{"compound": "Pd15CuIn4", "space_group": "P4/mmm, #123", "system": "neutral V_Pd defect (site 6 of 6), 40-atom cell", "method": "PBEsol", "density of states within about 0.4 eV of the Fermi level [states/eV per atom]": 0.778}
{"compound": "Zr4Ni7Ge6", "space_group": "Im-3m, #229", "system": "Sb_Ge defect, 1 in 12", "method": "r2SCAN", "substitution energy [eV]": 0.6}
{"compound": "(1 1 0) ZrSnS4 surface", "space_group": "Imma, #74", "system": "7.7 Å film", "method": "rSCAN", "ionization potential [eV]": 6.5}
{"compound": "geikielite (MgTiO3)", "space_group": "R-3, #148", "method": "HSE06", "lattice constant a [Å]": 5.043, "lattice constant c [Å]": 13.87, "density [g/cm³]": 3.920, "mean distance to the nearest neighbour [Å]": 1.896, "shortest distance between two atoms [Å]": 1.858, "expt.": "a = 5.054, c = 13.898 Å (ilmenite, ceramic, hexagonal setting, X-ray diffraction), density = 4 g/cm³ (hexagonal, approximate)"}
{"compound": "MoNiAl10", "space_group": "R-3, #148", "system": "Pd_Ni defect, 1 in 4", "method": "r²SCAN+rVV10", "density of states within about 0.4 eV of the Fermi level [states/eV per atom]": 0.471}
{"compound": "ZrTi4Fe5", "space_group": "P4/mmm", "system": "(110) surface, 8.4 Å film", "method": "HSE06", "work function [eV]": 4.5}
{"compound": "(0 1 0) MoInO4 surface", "space_group": "Cmmm, #65", "system": "6.8 Å film", "method": "HSE06", "largest spin moment on one atom [μB]": 0.619}
{"compound": "Zr6In2N", "space_group": "Fm-3m", "system": "P substituting for N, 1 in 4", "method": "r2SCAN", "substitution energy [eV]": 1.3}